First-principles data

crystal; space group; system; method; remark; maximum zone-center phonon frequency (no LO-TO splitting) [cm⁻¹]; experiment
ordered Mg0.5Cd0.5S0.5Se0.5; P3m1; -; r²SCAN; without LO-TO splitting; 307; -
Al2Pt; I4/mmm; ε_biax = -2% in the (001) plane; EAM (force field); without LO-TO splitting; 282; -
In3GaSe2S2; R3m; -; MACE-MPA-0+D3(BJ) (machine-learned potential); without LO-TO splitting; 287; -
ordered MgGe0.5Sn0.5O3; Cc; -; SevenNet-l3i5+D3(BJ) (machine-learned potential); without LO-TO splitting; 823; -
AlCu3FePd3; P-4m2; -; EAM (force field); without LO-TO splitting; 278; -
N4PbSi2; Cc; -; GFN1-xTB (tight binding); without LO-TO splitting; 929; -
ordered ZnSe0.5Te0.5; P3m1; -; MACE-MPA-0 (machine-learned potential); without LO-TO splitting; 190; -
CuPt-ordered GaP0.5As0.5; -; -; PW91; without LO-TO splitting; 345; -
ordered NaMg0.5Zn0.5; P6_3/mmc; fixed Na2MgCd cell; PET-MAD-S 1.6 (machine-learned potential); without LO-TO splitting; 174; -
hexagonal BaO3Ti; P6_3/mmc; +2% strain along the [1-100] axis, no transverse cell relaxation; rigid-ion Morse (force field); without LO-TO splitting; 804; unstrained BaO3Ti (P4mm): highest zone-centre phonon 515 cm⁻¹ (single crystal, Raman)
C6NbSi5; P3m1; -; PET-OMat-S (machine-learned potential); without LO-TO splitting; 857; -
CaO4Se; Cmcm; fixed CaSO4 cell; GGA-PBEsol; without LO-TO splitting; 918; -
AsSSbTe2; Cm; -; PET-OMAD-S (machine-learned potential); without LO-TO splitting; 244; -
MgBi; P-6m2; -1% biaxial strain in the (0001) plane; GGA-PBEsol; without LO-TO splitting; 200; -
Cd2MgS2Se; P3m1; ε_biax = -2.4% in the (11-20) plane; GGA-PBEsol; without LO-TO splitting; 355; -
Zr3Ge3N8; R3; -; PET-OMat-S (machine-learned potential); without LO-TO splitting; 792; -